Ba3Si4 (P42/mnm): calculated and measured properties

Lattice constant c. Measurements give 11.832 Å. Calculations give 11.8 Å with PBEsol and 11.9 Å with r²SCAN.

Formation energy. Measurements give -354.9 kJ/mol, or -0.5255 eV/atom (formation enthalpy, powder, Knudsen effusion vapour pressures) and -355 kJ/mol, or -0.525 eV per atom (formation enthalpy, give or take 0.032, by Knudsen effusion). Calculations give -0.467 eV/atom with PBEsol, -0.421 eV/atom with MACE-MPA-0 (machine-learned potential) and -0.513 eV/atom with r²SCAN.

Lattice constant a. In the lab it is 8.523 Å. Calculations give 8.58 Å with r²SCAN and 8.388 Å with PBEsol.